Calculated properties

1. LiPbAlP₂ (space group Pmmm, orthorhombic), on the lattice of LiPbAlAs2: r²SCAN density of states within about 0.2 eV of the Fermi level 0.508 states/eV per atom
2. HfTi₄N₅ (space group Immm, orthorhombic): LDA density of states within about 0.2 eV of the Fermi level 0.398 states/eV per atom
3. Ru₆GeAs (space group R3̄m, rhombohedral): PBEsol density of states within about 0.2 eV of the Fermi level 1.157 states/eV per atom
4. BaCu₃Ga₄ (space group P4/mmm, tetragonal), +1.5% biaxial strain in the (001) plane, other dimensions held: PBE density of states within about 0.2 eV of the Fermi level 0.456 states/eV per atom, energy relative to the unstrained cell 3.347 meV/atom, mean in-plane stress, positive in tension 1.794 GPa
5. AsSb₃ (space group Cm, monoclinic), -1% biaxial strain in the (100) plane: LDA density of states within about 0.2 eV of the Fermi level 0.177 states/eV per atom, mean Fermi velocity 5.152 10⁵ m/s, energy relative to the unstrained cell 2.657 meV/atom, mean in-plane stress, positive in tension -1.145 GPa
6. WMo₃SeTe₇, 2D sheet: PBEsol density of states within about 0.2 eV of the Fermi level 0.297 states/eV per atom
7. L10 iron platinum (space group P4/mmm, tetragonal), +1% biaxial strain in the (001) plane, other dimensions held: PW91 density of states within about 0.2 eV of the Fermi level 0.630 states/eV per atom, mean Fermi velocity 5.241 10⁵ m/s, spin polarisation near the Fermi level -33.91 %, largest spin moment on one atom 2.889 μB; vs experiment: FePt (P4/mmm): ordered moment 2.8 μB (for Fe, by neutron diffraction, on a bulk sample)
8. Ti₂GeSi₃ (space group Amm2, orthorhombic): PBE density of states within about 0.2 eV of the Fermi level 0.844 states/eV per atom
9. IrCo₂ (space group C2/c, monoclinic), -2.25% biaxial strain in the (001) plane: PBE (remark: doubtful) density of states within about 0.2 eV of the Fermi level 1.452 states/eV per atom, energy relative to the unstrained cell 19.74 meV/atom
10. PtCuTi (space group F4̄3m, cubic): PBE density of states within about 0.2 eV of the Fermi level 1.254 states/eV per atom, mean Fermi velocity 2.875 10⁵ m/s, spin polarisation near the Fermi level 17.23 %, largest spin moment on one atom 0.508 μB
11. Sr₂MnO₃ (space group Immm, orthorhombic): r²SCAN density of states within about 0.2 eV of the Fermi level 0.100 states/eV per atom, spin polarisation near the Fermi level 4.05 %, largest spin moment on one atom 3.471 μB
12. Mo₃CrN₄ (space group P2/m, monoclinic): PBEsol density of states within about 0.2 eV of the Fermi level 0.554 states/eV per atom, largest spin moment on one atom 0.000 μB
13. CoGe (space group Pm-3m), on the lattice of RuGe: r²SCAN (remark: doubtful) density of states within about 0.2 eV of the Fermi level 0.408 states/eV per atom, spin polarisation near the Fermi level 16.16 %
14. FePSe₃ (space group R3̄, rhombohedral), -1.5% biaxial strain in the (0001) plane: PBE+D3(BJ) (remark: doubtful) density of states within about 0.2 eV of the Fermi level 0.439 states/eV per atom, energy relative to the unstrained cell 3.400 meV/atom, mean in-plane stress, positive in tension -2.306 GPa
15. BaAg₅ (space group P6/mmm, hexagonal), -1.6% biaxial strain in the (0001) plane: PBEsol (remark: doubtful) density of states within about 0.2 eV of the Fermi level 0.448 states/eV per atom
16. Ti₃Pd₃GeSi₂ (space group P6̄2m, hexagonal), -2.4% biaxial strain in the (0001) plane: SCAN density of states within about 0.2 eV of the Fermi level 0.513 states/eV per atom
17. GeSi₄C₄Sn (space group P3m1, trigonal): PBEsol density of states within about 0.2 eV of the Fermi level 0.165 states/eV per atom
18. In₂GaAlSe₆ (space group R3, rhombohedral): r²SCAN (remark: doubtful: the k-mesh, or the interpolation on it, may be too coarse) density of states within about 0.2 eV of the Fermi level 0.009 states/eV per atom
19. Hg₂STe (space group R3̄m, rhombohedral), at 3 GPa: AM05 density of states within about 0.2 eV of the Fermi level 0.431 states/eV per atom, mean Fermi velocity 6.152 10⁵ m/s, enthalpy relative to the P4/nmm structure -16.71 meV/atom
20. Mo₄AlCP₂ (space group P3̄m1, trigonal): PBE density of states within about 0.2 eV of the Fermi level 0.795 states/eV per atom
21. cupric bromide (space group P4/mmm, tetragonal): PBE+D3(BJ) (remark: doubtful) density of states within about 0.2 eV of the Fermi level 0.607 states/eV per atom
22. HfZrW2P4 (space group Pmm2), -2.25% biaxial strain in the (010) plane, other dimensions held: PBE (remark: doubtful) density of states within about 0.2 eV of the Fermi level 0.131 states/eV per atom
23. WMoN₂ (space group P3̄m1, trigonal), -1% biaxial strain in the (10-10) plane: PBEsol density of states within about 0.2 eV of the Fermi level 0.421 states/eV per atom, mean Fermi velocity 7.553 10⁵ m/s, energy relative to the unstrained cell 4.934 meV/atom, mean in-plane stress, positive in tension -7.830 GPa
24. NiAg (space group R3̄m, rhombohedral), +0.5% uniaxial strain along [0001]: WC (remark: doubtful) density of states within about 0.2 eV of the Fermi level 1.023 states/eV per atom